DFT results

According to r²SCAN, ScTaRe2 intermetallic in No. 225 has a crystal density of 15.12 g/cc, an energy above the convex hull of competing phases of 186 meV/atom, an E_coh per atom of 6.98 eV per atom and a total density of states (TDOS) at E_F of 0.80 per eV per atom.

At the r2SCANh level, delafossite CuO2Sc in No. 166 shows a calculated smallest direct gap of 3.29 eV, a crystal density of 4.60 g/cc and an energy above the convex hull of competing phases of 0 meV/atom. In the lab, it shows an optical gap of 3.88 eV (3-layer polytype, powder, UV-vis absorption spectra).

At the r²SCAN level, Ba3Mo2N2O5 in No. 139 shows a magnetic moment per atom of 0.0 μB per atom.

At the r²SCAN level, NaCoGeO4 in P21/m shows a magnetic moment per atom of 0.0 μB per atom.

According to r2SCAN+U+rVV10, ClHMnO in No. 62 has a current spin polarization P (maximized over direction) of 0.0 %, a maximal altermagnetic spin-splitting energy of 0.00 eV, an average altermagnetic spin splitting of 0.000 eV and a stabilization energy of the best altermagnetic state over the best non-altermagnetic state of -2.2 meV per magnetic atom.

At the DD-r2SCANH with spin-orbit coupling level, N6P2SiZr in No. 15 shows a smallest vertical gap relative to the band gap E_g, both from DD-r2SCANH of 0.00 eV.

According to r²SCAN, radium manganese oxide (Ra2MnO4) in No. 42 has a magnetic moment per atom of 0.0 μB per atom.

According to r2SCAN+U, copper vanadium fluoride (CuVF8) in No. 18 has a crystal density of 3.80 g/cc and an energy above the convex hull of competing phases of 19 meV/atom.

According to GGA-PBE, aluminum hafnium tantalum oxide (AlHfTaO6) in No. 2 has a magnetic moment per atom of 0.0 μB per atom.

At the r²SCAN level, lithium ruthenium oxide (Li2RuO3) in No. 15 shows a largest local moment of 1.15 Bohr magnetons, a spontaneous magnetization of 0.44 T, a magnitude of the spin polarization at the Fermi level of 100 % and an energetic preference for ferromagnetism over the lowest-lying alternative ordering of 6 meV per magnetic atom.

At the GGA-PBE level, D022-Ga3Ti shows a crystal density of 6.70 g/cc, an energy above the convex hull of competing phases of -41 meV/atom, an E_coh per atom of 3.66 eV per atom and a total density of states (TDOS) at E_F of 0.37 per eV per atom.

At the r²SCAN level, uranium osmium iridium silicide (UOsIrSi2) in No. 129 shows a magnetic moment per atom of 0.0 μB per atom.

According to r2SCAN+rVV10, magnesium oxide (MgO2) in No. 44 (NSP calculation) has a crystal density of 3.04 g/cc and an E_coh per atom of 4.24 eV per atom. In the lab, MgO2 (Pa-3) shows a density of 3.3 g/cm³ and a cohesive energy of 303.6 kcal/mol, or 4.388 eV per atom (single crystal, atomization enthalpy at 298.15 K).

According to r2SCAN+U, manganese ruthenium oxide (Mn2RuO6) in No. 136 has a volume per atom of 10 Å3/atom.

At the a switching path (energies and Berry phases in r2SCAN) level, GeLiNaO3 in No. 5 shows an ideal switching field of 42.7 MV/cm.

According to diffusion Monte Carlo on cohesion (with LDA's fixed nodes, against r2SCAN), K2O3Te in No. 147 has a DMC correction to the cohesive energy of -0.10 eV per atom.

At the r²SCAN level, I4Ru2Se2Sn in No. 12 shows a calculated electronic band gap of 0.1 eV.

According to HSEsol, Mg2Se4Si in No. 121 has an E_form of -1.0 eV per atom.

According to r²SCAN, FNa2S2V in No. 164 has a magnetic moment per atom of 0.0 μB per atom.

According to r²SCAN, VSi2 in Fddd has a crystal density of 4.74 g/cc, an energy above the convex hull of competing phases of 25 meV/atom, an E_coh per atom of 5.11 eV per atom and a total density of states (TDOS) at E_F of 0.43 per eV per atom. As measured, VSi2 (hexagonal, P6222) has a density of 4.7 g/cm³.

According to GGA-PBE, La5NiPb3 in P63/mcm has a volume per atom of 32 Å3/atom.

At the r2SCAN linear response, Monte Carlo level, cesium iron oxide (CsFeO2) in No. 122 shows an antiferromagnetic ordering temperature T_N from linear-response exchange parameters of 1055 K.

At the r²SCAN level, Ir2FeAl intermetallic in No. 225 shows a volume per atom of 14 Å3/atom.

According to r²SCAN, FeGaAl intermetallic in No. 43 has a largest local moment of 1.89 Bohr magnetons, a spontaneous magnetization of 0.00 T and an energetic preference for ferromagnetism over the lowest-lying alternative ordering of -246 meV per magnetic atom.